Computed values

Within HISS, alpha-CdCs₂I₄ is found to have a calculated band gap by HISS of 4.16 eV and a calculated excess of the least direct gap over the band gap by HISS of 0.00 eV.
Within HSE06, orthorhombic NbCaF₇ (Pmmn) is found to have a calculated band gap of 6.84 eV.
Within r2SCAN+U, triclinic VCoO₃ (P1̄) is found to have a largest atomic moment of 2.53 μB, a magnetisation of 0.00 T and a lead of parallel spins over the best other order of -24 meV per magnetic atom.
K2CrCl4 (Cmce) was studied in r2SCAN, where its largest atomic moment equals 3.45 μB, its magnetisation equals 0.24 T and its lead of parallel spins over the best other order equals 0.0 meV per magnetic atom.
Within r2SCAN, monoclinic RuAgLiF₆ (C2/c) (remark: the magnetic order is undecided) is found to have a largest atomic moment of 1.14 μB, a magnetisation of 0.00 T and a lead of parallel spins over the best other order of -1 meV per magnetic atom.
Within HSE06, trigonal LiCsSO₄ (P31c) is found to have a calculated least direct gap of 7.25 eV.
orthorhombic CuNi₄Eu (Cmmm) was studied in r2SCAN+U, where its energy of the trivalent state above the divalent one equals -0.24 eV per ion and its shrinkage in volume from the divalent to the trivalent state equals 3.2 %.
Li2MnH5 (Cmcm) was studied in PBE, where its calculated band gap equals 0.00 eV.
Within r2SCAN, FeP2O7 (P21) is found to have a largest atomic moment of 3.30 μB, a magnetisation of 0.38 T and a lead of parallel spins over the best other order of 10 meV per magnetic atom.
Within PBE0, monoclinic ThTe₂O₆ (P2₁/c) is found to have an energy of formation of -2.02 eV per atom.
Within r2SCAN, orthorhombic Al₂SmLa₃ (Pmc2₁) is found to have a volume of 30.2 Å³ per atom.
monoclinic Er₃O₃BrCl₂ (C2/m) was studied in PBE, where its volume equals 21.4 Å³ per atom.
trigonal Zr₃O₉S (P3̄) was studied in r2SCAN+rVV10, where its energy of formation equals -3.04 eV per atom.
Within PBE, tetragonal InAgS₂ (P4₂/m) is found to have a density of 3.23 g/cm³, an energy above competing phases of 70 meV/atom and a cohesive energy of 3.11 eV/atom. Experimentally, InAgS2 (chalcopyrite, I-42d) has a density of 5 g/cm³ (low-temperature form).
rhombohedral Ti₃Cr₃O₈ (R3̄m) (double counting: following, kelvin: 600) was studied in PBEsol+DMFT at 600 K, where its magnetic ions' share of the states at the poorer edge of the gap by DMFT, taken as 0 if there is no gap or a wide band sets it equals 0.0 % and its mean lasting moment of the Cr atoms by DMFT equals 4.1 μB.
RbF (Pm-3m) was studied in PBE, where its volume equals 20.6 Å³ per atom. In experiments on RbF (Fm-3m), the volume is 22.43 Å³/atom (diffraction).
Within r2SCAN+rVV10, monoclinic MnNH₃O (P2₁/m) is found to have a volume of 8.9 Å³ per atom.
orthorhombic Ga₈CeK (Cmmm) was studied in r2SCAN, where its net moment equals 0.00 μB per atom.
Within r2SCAN+U, monoclinic ZnCoSe₂O₆ (P2₁/c) (remark: the magnetic order is undecided) is found to have a magnetisation of 0.31 T and a lead of parallel spins over the best other order of 0.0 meV per magnetic atom.
Within r2SCAN, hexagonal TaHf₂N₃ (P6₃/mmc) is found to have a net moment of 0.00 μB per atom.
Sc2CuSi2 (P4/mbm) was studied in r2SCAN, where its net moment equals 0.00 μB per atom.
ThRuP (P63/mmc) was studied in PBEsol, harmonic, where its lowest optical phonon at Γ (negative if imaginary) by PBEsol equals 75 cm⁻¹, its highest phonon at Γ without the LO shift by PBEsol equals 340 cm⁻¹, its lowest phonon among the waves that double the cell (negative if imaginary) by PBEsol equals -70 cm⁻¹, its most imaginary phonon (negative, or 0 if there is none) by PBEsol equals -70 cm⁻¹ and its top of the phonon spectrum by PBEsol equals 356 cm⁻¹.
Within r2SCAN+rVV10, AuCl3 (P21/c) is found to have a density of 4.91 g/cm³, an energy above competing phases of -87 meV/atom and a cohesive energy of 2.39 eV/atom. Measurements on it find a density of 4.7 g/cm³.
Within PBE, ZnIn2Se4 (I-4) is found to have a volume of 28.4 Å³ per atom. Measurements on ZnIn2Se4 (I-4) find a volume of 26.60 Å³/atom (diffraction).
tetragonal Ti₄H₅ (I4₁/amd) was studied in r2SCAN, where its energy of formation equals -0.45 eV per atom.
Within PBE linear response, Fe2IrSi (F-43m) (transition: Curie) is found to have a Curie-Weiss temperature by linear response of 1129 K, a magnon bandwidth by linear response of 600 meV and a spin-wave stiffness by linear response of 544 meV Å².
Within r2SCAN, LaMg2Cu (Cmcm) is found to have a density of 4.45 g/cm³, an energy above competing phases of -9 meV/atom, a cohesive energy of 2.98 eV/atom and a states at Fermi level of 0.52 per eV per atom.
Cs2FeScO4 (F-43m) was studied in r2SCAN+U, where its energy of formation equals -2.32 eV per atom.
Sr2YUO6 (P21/c) was studied in r2SCAN+U (remark: the magnetic order is undecided), where its largest atomic moment equals 0.90 μB, its magnetisation equals 0.08 T and its lead of parallel spins over the best other order equals 0.0 meV per magnetic atom.
Within r2SCAN+U, orthorhombic FeKO₂ (Pnma) is found to have a net moment of 0.00 μB per atom.
Within r2SCAN, orthorhombic Re₂LuCP (Cmcm) is found to have an energy of formation of -0.53 eV per atom.
Within HSE06, cubic Zn₃Mg₃N₄ (I2₁3) is found to have an energy of formation of -0.40 eV per atom.